DFT results

A bismuth-on-antimony substitution (Bi(Sb)) (site 2 of 2) in B7P3As2Sb2 in R3m, No. 160 (on 1 of 8 sublattice sites) was studied in r²SCAN, where its lattice parameter a equals 3.416 angstrom, its c-axis lattice parameter equals 58.67 angstrom, its average nearest-neighbor distance at the 4-coordinate dopant site equals 2.244 angstrom and its relative variation of the volume per atom equals 0.527 %.
Within r²SCAN, Se substituting for O in Sr4IrO6 in R-3c (1 in 24) is found to have a lattice parameter a of 9.884 angstrom, a c-axis lattice parameter of 12.03 angstrom, an average distance from the impurity site to its closest neighbour of 2.464 angstrom and a relative variation of the volume per atom of 3.766 %.
P substituting for Ge (site 2 of 8) in Ge2Si in P1 (1 in 16) was studied in r²SCAN, where its lattice parameter a equals 3.982 angstrom, its lattice parameter b equals 6.431 angstrom, its c-axis lattice parameter equals 10.32 angstrom, its average nearest-neighbor distance at the 4-coordinate dopant site equals 2.372 angstrom and its relative variation of the volume per atom equals -0.810 %.
CaRh3Ge2 in P6/mmm was studied in r²SCAN, where its lattice parameter a equals 5.637 angstrom, its c-axis lattice parameter equals 3.716 angstrom, its D_calc equals 8.023 g/cc, its mean distance to the closest neighbouring atom equals 2.601 angstrom and its average distance between Ca and its 20 nearest neighbours equals 3.373 angstrom.
K2ZrF6 in C2/c, No. 15 was studied in HSE, where its lattice parameter a equals 6.594 angstrom, its lattice parameter b equals 11.55 angstrom, its c-axis lattice parameter equals 6.997 angstrom, its D_calc equals 3.533 g/cc, its mean distance to the closest neighbouring atom equals 2.218 angstrom and its β (conventional cell) equals 90.02 °. Measurements on K2ZrF6 (C2/c) find a = 6.566, b = 11.444, c = 6.942 Å (295 K, synchrotron powder X-ray diffraction, on the paper's own axes) and a density of 3.48 g/cm³ (monoclinic, 293 K).
MgZn6Te7 in R3m, No. 160 was studied in r²SCAN, where its lattice parameter a equals 4.353 angstrom and its c-axis lattice parameter equals 74.93 angstrom.
Within r²SCAN, a tin-on-niobium substitution (Sn(Nb)) in Nb3Mo5 in Im-3m, No. 229 (on 1 of 12 sublattice sites) is found to have a lattice parameter a of 6.412 angstrom, an average nearest-neighbor distance at the 8-coordinate dopant site of 2.827 angstrom and a relative variation of the volume per atom of 0.518 %.
Within r²SCAN, Co2Ni3As2 in Ibam, No. 72 is found to have a lattice parameter a of 5.593 angstrom, a lattice parameter b of 11.08 angstrom, a c-axis lattice parameter of 5.184 angstrom, a D_calc of 9.172 g/cc, a mean distance to the closest neighbouring atom of 2.317 angstrom and a smallest interatomic separation of 2.298 angstrom.